Computed values

Compound  Space group  System  experiment  Theory  Remark  Result
α-quartz germania  -  -  density 4.2797 g/cm³ (α-quartz type, 299 K, X-ray density), a = 4.972, c = 5.648 Å (quartz type)  PBEsol  -  density 4.251 g/cm³; cell length a 4.987 angstrom; unit-cell edge length c 5.691 angstrom
RbBe2BO3F2  R32  -3.6% biaxial strain in the (0001) plane  unstrained RbBe2BO3F2 (R32): a = 4.434, c = 19.758 Å (single crystal, X-ray diffraction)  PBEsol  -  cell length a 4.288 angstrom; unit-cell edge length c 20.71 angstrom; density 3.026 g/cm³; average nearest-neighbor distance 1.598 angstrom; shortest bond length from F to its first coordination sphere 1.542 angstrom; longest F–X distance (X = first-shell neighbor) 1.542 angstrom
thortveitite-type zinc pyrovanadate  -  -  -  PBEsol  -  electron effective mass m* 1.34 mₑ
α-PbO2-type stannic oxide  Pbcn  -  SnO2 (P42/mnm): shear modulus 101 GPa (single crystal, Voigt-Reuss-Hill average of ultrasonic elastic constants), Young's modulus 262 GPa (single crystal, Voigt-Reuss-Hill average of ultrasonic elastic constants), Poisson's ratio 0.29 (single crystal, Voigt-Reuss-Hill average of ultrasonic elastic constants); SnO2 (cassiterite, P42/mnm): transverse speed of sound 3.4 km/s (mean value for mineral); SnO2 (rutile, P42/mnm): longitudinal speed of sound 7.02 km/s, Debye temperature 554.8 K (298 K, from elastic constants, Hill average of measured single-crystal constants)  PET-OMat-S (machine-learned potential)  -  Voigt–Reuss–Hill shear modulus 77.20 GPa; E_VRH 200.6 GPa; Voigt-Reuss-Hill Poisson ratio ν_VRH 0.299; polycrystalline longitudinal elastic wave velocity v_l 6.324 km s⁻¹; S-wave velocity of the polycrystalline material 3.384 km s⁻¹; elastic Debye temperature θ_D 486.5 K
Sr2SbNbO6  P4/mmm  -  -  PBE  doubtful  average DOS within approximately ±0.2 eV of the Fermi level 0.190 states/eV per atom
CuCr₄VS₈  F4̄3m  (001) plane strained biaxially by +3%  -  PBE  not the ground state  net magnetization 0.71 μB per atom
HfSnSi₂O₈  Immm  -  -  PBE  doubtful: it includes the strain energy of another functional's geometry  E_form -2.39 eV atom⁻¹
tantalum diboride (TaB₂)  P6₃/mmc  -  TaB2 (P6/mmm): formation enthalpy -209.2 kJ/mol (298 K)  rev-vdW-DF2  doubtful: it includes the strain energy of another functional's geometry  E_form -0.67 eV atom⁻¹
ZrPCl  P3m1  -  -  GW (G₀W₀@PBE)  -  calculated E_gap 2.35 eV
NiAgCu  P3m1  -  -  EAM (force field)  without LO-TO splitting  highest Γ-point phonon frequency 232 cm⁻¹
TiWGe₂Si₂  Amm2  -  -  PBE  -  average DOS within approximately ±0.2 eV of the Fermi level 0.393 states/eV per atom
manganese niobate (MnNb₂O₆)  P4₂/mnm  under uniaxial strain of +1.6% in the [110] direction  -  PBEsol  -  maximum local spin moment 3.864 μ_B; elastic strain energy 2.544 meV/atom; σ (uniaxial, tension positive) 4.521 GPa